DFT results

As measured, C4H6N4O4 (P-1) has a volume of 8.92 Å³/atom (120 K, diffraction).
Q: What does r²SCAN+rVV10 give for C4H6N4O4 (space group P-1)?
A: The volume is 9 A^3/atom.